First-principles data

Q: What does DFT-PBE give for NiCuTe<sub>2</sub> (#166)?
A: The calculated electronic band gap is 0.00 eV.

Q: What does DFT-PBE give for ZrNb2TiSi4 (Pmm2) (remark: doubtful)?
A: The longest Si bond length in the first coordination shell is 3.120 Å.

Task: estimate the MACE-MPA-0 (machine-learned potential) result for RuNiGeSi (P4mm) (remark: without LO-TO splitting).
Answer: maximum zone-center phonon frequency (no LO-TO splitting) 304 cm^-1

Task: estimate the MACE-MPA-0 (machine-learned potential) result for Ni<sub>2</sub>PtCoFe<sub>4</sub> (#123) (remark: without LO-TO splitting).
Answer: maximum zone-center phonon frequency (no LO-TO splitting) 250 cm^-1

Q: What does DFT-PBE give for SiGe (#156) (uniaxial strain ε = -2% along [0001])?
A: The volume is 21.7 Å³/atom.

Task: estimate the DFT-PBEsol result for B2 HgLa.
Answer: density of states N(E) averaged over approximately E<sub>F</sub> ± 0.2 eV 1.369 states/eV per atom, mean Fermi velocity ⟨v<sub>F</sub>⟩ 3.417 10⁵ m/s and T<sub>m</sub> 1437 K
As measured, HgLa (Pm-3m) has a melting point of 1351 K (thermal analysis).

Task: estimate the DFT-PBE result for BaCaVO4 (I4mm) (on the lattice of SrCaVO4).
Answer: density of states N(E) averaged over approximately E<sub>F</sub> ± 0.2 eV 0.318 states/eV per atom, spin polarization around the Fermi energy 83.73 % and largest atomic spin magnetic moment 0.755 Bohr magnetons

Q: What does DFT-HSE06 give for Al2InGaS6 (P-6m2)?
A: The calculated electronic band gap is 1.25 eV.

Q: What does PET-OMat-S (machine-learned potential) give for YAuK<sub>2</sub>Cl<sub>6</sub> (#225)?
A: The volume is 30.8 Å³/atom.

Q: What does PET-OMat-S (machine-learned potential) give for NiPdTi<sub>2</sub>Si<sub>2</sub> (#11) (remark: without LO-TO splitting)?
A: The maximum zone-center phonon frequency (no LO-TO splitting) is 396 cm^-1.

Q: What does LAK give for Nb<sub>2</sub>ZrHf<sub>3</sub>N<sub>6</sub> (#156) (biaxially strained by +2.4% in the (0001) plane)?
A: The density of states N(E) averaged over approximately E<sub>F</sub> ± 0.4 eV is 0.383 states/eV per atom.

Task: estimate the DFT-PBEsol result for ZrHfO<sub>4</sub> (#7) (biaxially strained by +1% in the (010) plane).
Answer: lowest zone-center optical phonon frequency (negative if imaginary) 99.39 cm^-1, one-third of the trace of the high-frequency dielectric tensor 5.107 and static refractive index n(0) averaged over directions 2.260

Q: What does MACE-MPA-0 (machine-learned potential) give for Tl2LaLuS4 (C2/m)?
A: The volume is 27.8 Å³/atom.

Q: What does SevenNet-l3i5 (machine-learned potential) give for NbHf<sub>3</sub>N<sub>4</sub> (#221) (same cell size and shape as Ti<sub>3</sub>NbN<sub>4</sub>)?
A: The bulk elastic modulus is 486 GPa.

Q: What does SevenNet-l3i5+D3(BJ) (machine-learned potential) give for Zn<sub>4</sub>GeSiO<sub>8</sub> (#82)?
A: The lowest zone-center optical phonon frequency (negative if imaginary) is 92.92 cm^-1.

Q: What does DFT-r2SCAN give for MnPtF4 (I4/mcm)?
A: The largest atomic spin magnetic moment is 4.640 Bohr magnetons.

Q: What does DFT-r2SCAN give for MnNaSbO<sub>4</sub> (#95)?
A: The magnetic moment is 0.00 μB per atom.

Q: What does DFT-PBE give for Pb<sub>2</sub>SeTe (#166)?
A: The calculated electronic band gap is 0.50 eV.
When PbSe0.5Te0.5 (alloy, Fm-3m) is measured, the band gap is 0.3 eV (300 K, optical gap).

Task: estimate the DFT-PBE result for GeSiO<sub>4</sub> (#173) (same cell size and shape as SnSiO<sub>4</sub>).
Answer: average nearest-neighbor distance 1.670 Å and mean Ge-site bond distance (CN = 4) 1.773 Å

Task: estimate the DFT-PBEsol result for In<sub>4</sub>Te (#114).
Answer: E<sub>form</sub> 0.00 eV/atom

Task: estimate the DFT (LDA) result for ZnSiN<sub>2</sub> (#166).
Answer: electron band mass 0.42 m_e

Task: estimate the DFT-r2SCAN result for MnRb<sub>2</sub>Se<sub>2</sub>O<sub>6</sub> (#166).
Answer: largest atomic spin magnetic moment 4.580 Bohr magnetons

Task: estimate the DFT (LDA) result for a 2D form of MoSeTe (strained +2.4% along both in-plane axes).
Answer: calculated lowest direct bandgap 1.222 eV

Task: estimate the DFT (LDA) result for SnSi7 (P-43m) (+1% biaxial strain in the (001) plane).
Answer: lowest zone-center optical phonon frequency (negative if imaginary) 94.20 cm^-1

Q: What does PET-OMat-S (machine-learned potential) give for AgTlSe2 (R3m)?
A: The bulk elastic modulus is 39 GPa.

Q: What does DFT-PBEsol give for LiMnO2 (Fddd) (-2.25% biaxial strain in the (001) plane, other dimensions held)?
A: The hole effective mass m<sub>h</sub>* harmonically averaged over directions is 2.063 m_e, the largest atomic spin magnetic moment is 3.387 Bohr magnetons, the strain energy per atom is 12.11 meV per atom and the mean in-plane normal stress in the tension-positive convention is -9.514 GPa.
When LiMnO2 (Pmmn) is measured, the ordered moment is 3.69 μB (for Mn, at 11 K, by neutron diffraction, on a powder).

Q: What does DFT-PBE give for LaY2LuO6 (Cm) (+1.5% biaxial strain in the (100) plane)?
A: The electron band mass is 1.29 m_e.

Task: estimate the DFT-PBE result for SiTeO4 (Cmmm) (remark: doubtful: it includes the strain energy of another functional's geometry).
Answer: E<sub>form</sub> -1.43 eV/atom

Task: estimate the DFT-PBEsol result for Ca2BiTaO6 (I4/m) (remark: doubtful: it includes the strain energy of another functional's geometry).
Answer: E<sub>form</sub> -2.48 eV/atom

Q: What does DFT-PBEsol give for WSiC<sub>2</sub> (#160)?
A: The volume is 11.5 Å³/atom.

Task: estimate the GFN1-xTB (tight binding) result for GaInN<sub>2</sub> (#160) (biaxially strained by +1.5% in the (0001) plane).
Answer: strain energy per atom 3.381 meV per atom and mean in-plane normal stress in the tension-positive convention 2.321 GPa

Q: What does vdW-DF give for cubic SrHfO3 (Pm-3m)?
A: The calculated electronic band gap is 3.74 eV.
When it is measured, the band gap is 6.1 eV (cubic perovskite).